Formula & Symmetry & Case & Method & Result & observed \\
\hline
C8 Hf2 Sc6 W1 & Cm, #8 & - & DFT (r2SCAN) & cell volume per atom 13 Å3/atom & - \\
CeThO4 & P-3m1 & - & r2SCAN+rVV10 & cell volume per atom 14 Å3/atom & - \\
Tb5Ag2Sb & Fmmm & (351) surface & r2SCAN+rVV10 & surface energy 1.1 J/m2 & - \\
PdCu3 & I4/mmm & (112) surface, sites: 1 & RPA, on RPBE's structures & RPA adsorption energy of H -0.32 eV & - \\
Na3Li8CuAl12O24 & P1 & - & hybrid DFT (HSE06) & calculated bandgap 3.3 eV & - \\
Fe3Co8Ni12B6 & Fm-3m & (111) surface & RPBE & adsorption energy of atomic hydrogen at the GGA-RPBE level -0.48 eV; DFT-RPBE OH adsorption energy -0.34 eV; RPBE adsorption energy of H relative to that of OH -0.14 eV & - \\
Cu4 S4 Sn1 & Pnma, #62 & - & DFT (r2SCAN) & cell volume per atom 18 Å3/atom & Cu4 S4 Sn1 (P21/c): volume = 18.66 Å³/atom (170 K, diffraction) \\
copper iron disulfide (CuFeS2) & P-4m2, #115 & - & DFT (r2SCAN) & bulk modulus K 84 GPa & CuFeS2 (chalcopyrite, tetragonal, I-42d): bulk modulus = 77 GPa (300 K, high-pressure powder neutron diffraction) \\
Bi2 In1 S12 Y5 & C2/c, #15 & - & hybrid DFT (HSE06) & formation energy per atom -1.6 eV per atom & - \\
Au1 Nb2 Pd3 Te12 & C2/m, #12 & - & r2SCAN+rVV10 & mass density 7.59 g/cm³; E_hull (compound itself excluded from the hull) 32 meV atom⁻¹; cohesive energy (E_coh) 3.72 eV per atom; density of states at the Fermi level 0.30 per eV per atom & - \\
KNb3O8 & Cmcm & - & hybrid DFT (HSE06) & formation energy per atom -2.7 eV per atom & - \\
Ta2WAu & P4/nmm & - & DFT (r2SCAN) & cell volume per atom 17 Å3/atom & - \\
Al2 Ba2 Be1 O12 Si3 & R3, #146 & fluorine on the oxygen site (F_O) & the study of a defect in HSE06 (on r2SCAN's structures) & dopant donor ionisation energy from the conduction-band edge calculated with HSE06 1.41 eV; HSE06 defect acceptor level above the VBM 4.74 eV; HSE06 depth of the defect's deepest level from the nearer band edge 1.41 eV & - \\
O6 W1 Zn3 & I-42m, #121 & - & hybrid DFT (HSE06) & calculated smallest direct band-gap energy E_g,dir 3.57 eV; calculated electronic band gap E_g with SOC included 3.56 eV & - \\
Al4 Ni13 Pd2 Si1 & P4/m, #83 & - & DFT (r2SCAN) & mass density 8.13 g/cm³; E_hull (compound itself excluded from the hull) 33 meV atom⁻¹; cohesive energy (E_coh) 4.82 eV per atom; density of states at the Fermi level 0.61 per eV per atom & - \\
Mn5 Si1 & C2/m, #12 & - & DFT (r2SCAN) & cell volume per atom 13 Å3/atom & - \\